When the La-Ni-Ga compound LaNiGa3 (I4mm) is calculated with hybrid DFT (HSE06), the DOS near E_F (about ±0.2 eV) is 0.359 states/eV per atom. When the Ti-Ag-Au compound TiAg2Au (Fmmm) is calculated with DFT-LDA (remark: doubtful: it includes the strain energy of another functional's geometry), the E_mix (ref. TiAu3 and TiAg3, both I4/mmm) is 3.232 meV/atom. We ran r2SCAN+D3(BJ) on F (R-3m) (at 6 GPa) (remark: doubtful) and found that its volume per atom is 11 Å3/atom. When chalcopyrite AgAlS2 (-1.2% biaxial strain in the (001) plane) is calculated with PET-OMAD-S (machine-learned potential) (remark: without LO-TO splitting), the ω_max(Γ) is 439 1/cm. We ran HISS on the Ir-Al compound IrAl5 (Pmmm) (+1.6% biaxial strain in the (010) plane) (remark: without LO-TO splitting) and found that its ω_max(Γ) is 406 1/cm. We ran DFT (PBEsol) on the Sr-Zn-Al compound SrZn2Al2 (I4/mmm) and found that its resistivity ρ at 300 K is 10 uOhm cm. When L12 Rh3Ta (-3.6% uniaxial strain along [110]) is calculated with r2SCAN+SOC, the volume per atom is 14 Å3/atom. When unstrained Rh3Ta (Pm-3m) is measured, the volume is 14.38 Å³/atom (diffraction). We ran LDA (VWN) on As2PS3Sc6 (C2/m) and found that its DOS near E_F (about ±0.4 eV) is 0.408 states/eV per atom. We ran vdW-DF2 on BiSbOSe2 (Cmc21) (remark: doubtful: it relaxed to a cell whose proportions differ from the given one's by over 8%) and found that its effective mass of electrons is 0.28 m₀. When Bi2BrISe2 (Pm) (+0.8% uniaxial strain along [001]) is calculated with MACE-MPA-0+D3(BJ) (machine-learned potential) (remark: without LO-TO splitting), the ω_max(Γ) is 176 1/cm. When the calcium mercury fluoride Ca3HgF8 (Pm-3m) is calculated with PET-MAD-S 1.6 (machine-learned potential), the G_VRH is 36.15 GPa, the polycrystalline Young's modulus (Hill) is 95.38 GPa, the highest Gamma-point phonon wavenumber of the calculated cell is 387.7 1/cm, the E_mix (ref. CaF2 and HgF2, both Fm-3m) is -3.104 meV/atom, the Poisson's ratio (Hill) is 0.319 and the speed of sound (longitudinal, polycrystalline) is 5.343 km s⁻¹. We ran DFT-LDA on the Nb-Cu compound NbCu2 (Immm) (remark: doubtful: it includes the strain energy of another functional's geometry) and found that its formation energy per atom is 0.1 eV/atom. We ran rVV10 on Se4TeZr (C2/m) and found that its formation energy per atom is -0.6 eV/atom. When the Ti-Nb-Ru-Al compound Ti2NbRuAl4 (Pmmm) is calculated with DFT (PBEsol), the formation energy per atom is -0.4 eV/atom. When ClCsO6Pd (P312) is calculated with DFT-LDA (remark: doubtful), the hole eff. mass (directional harmonic avg.) is 5.165 m₀. We ran hybrid DFT (HSE06) on the barium strontium niobium oxide BaSrNb2O6 (Fm-3m) (at 7.5 GPa) and found that its softest optical mode frequency at q = 0 (negative if unstable) is 94.12 1/cm. When the magnesium mercury zinc selenide MgHgZn3Se5 (R3m) is calculated with DFT (PBEsol), the computed bandgap energy is 0.3 eV. We ran DFT (PBEsol) on TiTa2CN2 (P3m1) and found that its volume per atom is 11 Å3/atom. We ran BEEF-vdW on the Zr-Pt-Ag compound ZrPt2Ag (I4/mmm) (remark: doubtful: it includes the strain energy of another functional's geometry) and found that its formation energy per atom is -0.7 eV/atom. We ran DFT-LDA on ordered Sc0.6In0.4N (Immm) (remark: doubtful) and found that its effective mass of electrons is 0.46 m₀. We ran r2SCAN+D4 on AsP7Sr5 (Cm) (remark: doubtful: it includes the strain energy of another functional's geometry) and found that its formation energy per atom is -1.0 eV/atom. We ran r2SCAN+D4 on Rh2O3(II)-type In2O3 (+1.5% uniaxial strain along [010]) and found that its softest optical mode frequency at q = 0 (negative if unstable) is 97.01 1/cm, its average ε_∞ is 4.681 and its isotropically averaged refractive index n(λ → ∞) is 2.164. In experiments on unstrained In2O3 (Ia-3), the refractive index is 1.95 (at 1250 nm). In experiments on unstrained In2O3 (bixbyite, Ia-3), the electronic permittivity is 4.6. We ran optPBE-vdW on KHCl2 (R-3m) (remark: without LO-TO splitting) and found that its ω_max(Γ) is 734 1/cm. We ran optB88-vdW on In3GaNSb3 (Pm) and found that its computed bandgap energy is 0.0 eV. We ran DFT (PBEsol) on Ba2FO3Sc (P4/nmm) (-0.8% uniaxial strain along [001]) (remark: without LO-TO splitting) and found that its ω_max(Γ) is 594 1/cm. We ran HISS on Z phase (CrNNb) and found that its volume per atom is 11 Å3/atom. In the lab, it shows a volume of 11.36 Å³/atom (diffraction). We ran hybrid DFT (HSE06) on ScSi2NbO8 (I-4m2) and found that its computed bandgap energy is 4.5 eV. We ran HISS on HgS2Se2Zn3 (Cmm2) and found that its computed bandgap energy is 2.3 eV. When Mg2SSe3Zn2 (P3m1) (+2% uniaxial strain along [11-20]) is calculated with r2SCAN+D3(BJ)-ATM, the E(ε) − E(0) is 1.740 meV/atom and the uniaxial tensile stress (negative in compression) is 1.180 GPa. We ran r2SCAN+rVV10 on GeSb2Sc2Te7 (P-3m1) and found that its formation energy per atom is -0.6 eV/atom. We ran CHGNet 0.3.0+D3(BJ) (machine-learned potential) on alpha-AuF6O2 (at 3 GPa) (remark: without LO-TO splitting) and found that its ω_max(Γ) is 1801 1/cm. We ran PET-MAD-S 1.6 (machine-learned potential) on WO2 (Fm-3m) (-1% biaxial strain in the (001) plane) (remark: without LO-TO splitting) and found that its ω_max(Γ) is 552 1/cm.